AuCu5Sn6 (C2/m) / DFT-PBEsol / volume per atom: 19.1 Å^3/atom
TiTaNbC3 (P3m1) / optB88-vdW / volume per atom: 10.9 Å^3/atom
Co9Rh2Ir (P-62m), under biaxial strain of +1.5% in the (0001) plane / DFT-PBE / volume per atom: 12.2 Å^3/atom
TiZrSrBaO6 (Pmm2), uniaxial strain ∥ [001]: -0.8% / rigid-ion Morse (force field) / volume per atom: 13.4 Å^3/atom
Al2B3P5 (R3m) / DFT (r2SCAN) / volume per atom: 15.0 Å^3/atom
TiGeSi (P2), at a pressure of 4 GPa / DFT-PBE / volume per atom: 14.7 Å^3/atom
AlDy (Pm-3m) / PET-OMat-S (machine-learned potential) / volume per atom: 23.2 Å^3/atom
InVSe4 (P2/m) / PBE+D3(BJ) / volume per atom: 22.0 Å^3/atom
PdNiLi4As4 (C2/m) / PET-OMAD-S (machine-learned potential) / volume per atom: 17.1 Å^3/atom
InTe (P63/mmc), uniaxial strain ∥ [11-20]: +1.5% / DFT (LDA) / volume per atom: 34.5 Å^3/atom; vs experimental value: unstrained InTe (Fm-3m): volume 29.22 Å³/atom (diffraction)
TaTiC2 (Pmm2) / DFT-PBEsol / volume per atom: 11.0 Å^3/atom
Zr2HfSr3O9 (P4/mmm), uniaxial strain ∥ [001]: -1% / DFT-PBEsol / volume per atom: 13.9 Å^3/atom
In2TeS (Ima2) / PET-MAD-S 1.6 (machine-learned potential) / volume per atom: 29.9 Å^3/atom
tetragonal BaTiO3 (P4mm), -0.5% biaxial strain in the (100) plane / DFT-PBEsol / volume per atom: 12.6 Å^3/atom; vs experimental value: unstrained BaTiO3 (P4mm): volume 12.86 Å³/atom (diffraction)
TiHfO4 (R-3m) / DFT-PBEsol / volume per atom: 9.8 Å^3/atom
wurtzite InSb (P63mc) / PBE+D3(BJ) / volume per atom: 35.4 Å^3/atom; vs experimental value: InSb (F-43m): volume 34.12 Å³/atom (diffraction)
4H-SiC (P63mc), +0.5% biaxial strain in the (0001) plane / PET-OMat-S (machine-learned potential) / volume per atom: 10.6 Å^3/atom; vs experimental value: unstrained SiC (24-layer polytype, R3m): volume 10.37 Å³/atom (diffraction)
Sn3SrTe4 (Pm-3m) / DFT-PBE / volume per atom: 34.3 Å^3/atom
rock-salt HfN (Fm-3m), under biaxial strain of -3% in the (001) plane / MACE-MPA-0 (machine-learned potential) / volume per atom: 11.2 Å^3/atom; vs experimental value: unstrained HfN (Fm-3m): volume 11.53 Å³/atom (diffraction)
Sn3Pb3Ca2 (P-4m2), under biaxial strain of -0.75% in the (001) plane / DFT-PBEsol / volume per atom: 27.2 Å^3/atom
Zn2CdO3 (P63mc), uniaxial strain ∥ [0001]: +2.4% / DFT-PBEsol / volume per atom: 13.2 Å^3/atom
alpha-SnCN2H5I3 (Amm2), +1.5% uniaxial strain along [010] / SevenNet-l3i5 (machine-learned potential) / volume per atom: 22.0 Å^3/atom; vs experimental value: unstrained SnCN2H5I3 (Amm2): volume 21.13 Å³/atom (340 K, diffraction)
AgCd2FeTe4 (Cm), +3% biaxial strain in the (001) plane / SevenNet-l3i5 (machine-learned potential) / volume per atom: 34.5 Å^3/atom
Nb2SrLiO6 (Cmmm) / DFT (r2SCAN) / volume per atom: 12.4 Å^3/atom
Cu6InSn (P4/mmm) / SevenNet-l3i5 (machine-learned potential) / volume per atom: 14.4 Å^3/atom
Zn2GeSiN4 (Pc), under biaxial strain of +1.5% in the (001) plane / DFT-PBEsol / volume per atom: 11.0 Å^3/atom
Ge5SiC2 (R3m), under biaxial strain of -2% in the (0001) plane / GFN1-xTB (tight binding) / volume per atom: 17.7 Å^3/atom
Mg2CuO3 (Immm), +0.8% uniaxial strain along [010] / MACE-MPA-0 (machine-learned potential) / volume per atom: 9.7 Å^3/atom
A15 PtMo3 / DFT-PBE / volume per atom: 15.7 Å^3/atom; vs experimental value: volume 15.50 Å³/atom (diffraction)
PbTi3 (P63/mmc), under biaxial strain of +2.4% in the (0001) plane / EAM (force field) / volume per atom: 22.7 Å^3/atom
VTiO4 (Pmmm) / CHGNet 0.3.0 (machine-learned potential) / volume per atom: 10.5 Å^3/atom
InGaAsSb (R3m), +2% biaxial strain in the (10-10) plane / DFT-PBEsol / volume per atom: 29.2 Å^3/atom